{"formula": "hexagonal close-packed nickel", "xc": "SCAN", "volume [Å³ per atom]": 10.5, "experiment": "Ni (Fm-3m): volume 10.94 Å³/atom (diffraction)"}
{"formula": "LaPt3B", "sg": "P6/mmm", "xc": "PW91", "computed band gap [eV]": 0.00}
{"formula": "tetragonal ordered Ga0.5Al0.5Bi", "sg": "P-4m2", "case": "in the GaAlSb2 lattice", "xc": "PBE", "lowest optical phonon at the zone centre (negative if imaginary) [cm⁻¹]": 17.37}
{"formula": "tetragonal Ga4SbAs2P", "sg": "P-42m", "xc": "PBE+D3(BJ)", "remark": "doubtful: it includes the strain energy of another functional's geometry", "formation energy [eV per atom]": -0.26}
{"formula": "rock-salt HgS", "sg": "Fm-3m", "xc": "PBE", "density of states within about 0.2 eV of the Fermi level [states/eV per atom]": 0.421, "mean Fermi velocity [10⁵ m/s]": 5.470}
{"formula": "rhombohedral InBAsSb", "sg": "R3m", "xc": "PBEsol", "volume [Å³ per atom]": 20.8}
{"formula": "NaPb", "sg": "P4/mmm", "xc": "PET-MAD-S 1.6 (machine-learned potential)", "remark": "without LO-TO splitting", "highest zone-center phonon frequency [cm⁻¹]": 171}
{"formula": "rhombohedral ordered W0.5Mo0.5", "sg": "R-3m", "xc": "PBEsol", "density of states within about 0.2 eV of the Fermi level [states/eV per atom]": 0.801, "mean Fermi velocity [10⁵ m/s]": 6.615}
{"formula": "hexagonal Pt5La", "sg": "P6/mmm", "xc": "r2SCAN", "remark": "doubtful", "density of states within about 0.2 eV of the Fermi level [states/eV per atom]": 0.588}
{"formula": "tetragonal PdMn3N", "sg": "P-4m2", "case": "in the Mn3AgN lattice", "xc": "PBE", "mean distance to the nearest neighbour [Å]": 2.125, "mean distance from the Pd site to its 12 nearest neighbours [Å]": 2.806}
{"formula": "hexagonal Co3LuB2", "sg": "P6/mmm", "case": "in the LuOs3B2 lattice", "xc": "PBE", "density of states within about 0.2 eV of the Fermi level [states/eV per atom]": 0.552, "spin polarisation near the Fermi level [%]": -1.75, "largest spin moment on one atom [μB]": 0.304}
{"formula": "trigonal WTaS2Se2", "sg": "P3m1", "xc": "optB88-vdW", "density of states within about 0.2 eV of the Fermi level [states/eV per atom]": 0.434}
{"formula": "cubic PbLi2", "sg": "Fd-3m", "xc": "PBE", "lowest optical phonon at the zone centre (negative if imaginary) [cm⁻¹]": -77.00}
{"formula": "iridium", "xc": "r2SCAN", "elastic constant C44 [GPa]": 269.6, "Poisson's ratio (Hill average)": 0.243, "longitudinal speed of sound in a polycrystal [km/s]": 5.575, "transverse speed of sound in a polycrystal [km/s]": 3.249, "elastic Debye temperature [K]": 442.2, "experiment": "C44 256 GPa (fcc, 298 K), Poisson's ratio 0.26, longitudinal speed of sound 5.38 km/s (298 K), transverse speed of sound 3.29 km/s (polycrystal), Debye temperature 425 K (A1)"}
{"formula": "orthorhombic tantalum(V) oxide", "sg": "Cmmm", "case": "+2.4% uniaxial deformation along [010]", "xc": "HSE06@PBE", "computed band gap [eV]": 4.06, "experiment": "unstrained Ta2O5 (phase not stated): band gap 4.0 eV (approximate)"}
{"formula": "beta-trisilicon tetranitride", "case": "ε_biax = +1% in the (11-20) plane", "xc": "PBEsol", "hole mass (harmonic mean over directions) [m_e]": 0.987, "energy relative to the unstrained cell [meV/atom]": 2.946, "mean in-plane stress, positive in tension [GPa]": 4.596}
{"formula": "MnP-type cobalt monoarsenide", "xc": "PW91", "density of states within about 0.2 eV of the Fermi level [states/eV per atom]": 0.597, "spin polarisation near the Fermi level [%]": 14.37, "largest spin moment on one atom [μB]": 0.257}
{"formula": "monoclinic Ni5CoIr2Si8", "sg": "Pm", "xc": "MACE-MPA-0 (machine-learned potential)", "remark": "without LO-TO splitting", "highest zone-center phonon frequency [cm⁻¹]": 397}
{"formula": "orthorhombic Co2Ti2GeSi", "sg": "Pmn21", "xc": "SevenNet-0 (machine-learned potential)", "remark": "without LO-TO splitting", "highest zone-center phonon frequency [cm⁻¹]": 379}
{"formula": "orthorhombic Ti2N2ClBr", "sg": "Pmm2", "case": "ε_biax = +0.75% in the (001) plane", "xc": "MACE-MPA-0+D3(BJ) (machine-learned potential)", "energy relative to the unstrained cell [meV/atom]": 1.250, "mean in-plane stress, positive in tension [GPa]": 1.537}
{"formula": "RuO4", "sg": "C2/c", "case": "+0.75% biaxial strain in the (100) plane", "xc": "r2SCAN+D3(BJ)", "energy relative to the unstrained cell [meV/atom]": -0.077, "mean in-plane stress, positive in tension [GPa]": 0.226}
{"formula": "LaFeSi", "sg": "P4/nmm", "case": "+1% uniaxial strain along [110], other dimensions held", "xc": "PBEsol", "mean distance to the nearest neighbour [Å]": 2.536, "shortest distance from La to its first shell of neighbours [Å]": 2.986, "longest distance from La to its first shell of neighbours [Å]": 3.285}
{"formula": "TaNb4CN4", "sg": "Amm2", "case": "at 8 GPa", "xc": "r2SCAN", "volume [Å³ per atom]": 10.7}
{"formula": "orthorhombic ordered Ge0.5Si0.5O2", "sg": "Cmmm", "xc": "HSE03", "computed smallest direct gap [eV]": 4.823}
{"formula": "cubic barium titanium oxide", "xc": "rigid-ion Morse (force field)", "remark": "without LO-TO splitting", "highest zone-center phonon frequency [cm⁻¹]": 644, "experiment": "BaTiO3 (tetragonal perovskite, P4mm): highest zone-centre phonon 520 cm⁻¹ (powder, 300 K, Raman spectroscopy)"}
{"formula": "ilmenite-type MgSnO3", "sg": "R-3", "case": "at 3 GPa", "xc": "PBEsol", "lattice constant a [Å]": 5.252, "lattice constant c [Å]": 13.98, "density [g/cm³]": 5.701, "mean distance to the nearest neighbour [Å]": 2.034, "mean distance from the Sn site to its 6 nearest neighbours [Å]": 2.082, "experiment": "MgSnO3 (ilmenite, R-3) at ambient pressure: a = 5.25, c = 14.09 Å (X-ray diffraction)"}
{"formula": "HfTiBr8", "sg": "P2", "xc": "PBE+D3(BJ)", "remark": "doubtful", "mean electron effective mass [electron masses]": 3.35}
{"formula": "hexagonal MoTiTe2Se2", "sg": "P-6m2", "xc": "PBE", "remark": "doubtful: it includes the strain energy of another functional's geometry", "formation energy [eV per atom]": -0.60}
{"formula": "orthorhombic ordered GeS0.5Se0.5", "sg": "Pmn21", "xc": "HSE06@PBE", "computed smallest direct gap [eV]": 1.689, "experiment": "GeS0.5Se0.5 (alloy, Pnma): smallest direct gap 1.38 eV (polarised absorption and photoreflectance)"}
{"formula": "GaAl2BN4", "sg": "Pm", "case": "at 6 GPa", "xc": "HSE06@PBE", "computed band gap [eV]": 4.73}
{"formula": "cubic Pb2ScPS6", "sg": "Fm-3m", "xc": "optB86b-vdW", "density of states within about 0.2 eV of the Fermi level [states/eV per atom]": 0.480}
{"formula": "rhombohedral HgCsAs3O6", "sg": "R3", "xc": "r2SCAN", "mean electron effective mass [electron masses]": 1.02}